Computed values

With r2SCAN+D3(BJ)-ATM, we obtain for Cs2GeF2Cl4 (I4/mmm) an εs of 5.6.
Calculations on ordered Rb0.25K0.5Na0.25Br (P2/m) (+3% (001) biaxial strain) with PBEsol yield an εs of 8.4.
With r²SCAN, we obtain for CdHfN2 (I-42d) (constrained to the ZnHfN2 lattice) an εs of 9.8.
With PBEsol, we obtain for Lu2OSeF2 (R-3m) an εs of 15.6.
With PBEsol, we obtain for NaLiCuPS4 (I-4) an εs of 9.1.
Experimentally, unstrained GeO2 (P42/mnm) has a static permittivity of 14.5 (single crystal, in the basal plane, infrared reflectance). Calculations on rutile GeO2 (P42/mnm) (-2% uniaxial strain along [110]) with r2SCAN+D3(BJ) yield an εs of 12.2.
Calculations on Cs2LiAuF6 (I4/mmm) with PBEsol yield an εs of 12.1.
Calculations on InAl3P3As (P3m1) (on the lattice of GaAl3P3As) with PBEsol yield an εs of 11.1.
With r2SCAN+D3(BJ)-ATM, we obtain for sodium hexafluorozirconate (Na2ZrF6) (P-62m) an εs of 9.2.
Calculations on InAlSTe (Pm) with PBEsol yield an εs of 21.4.
Calculations on BeZn4SeTe4 (Imm2) (-1.5% (001) biaxial strain) with r²SCAN yield an εs of 10.1.
Calculations on CsMg4PAs2 (P4/mmm) (at 1.5 GPa) with r2SCAN+D3(BJ) yield an εs of 10.9.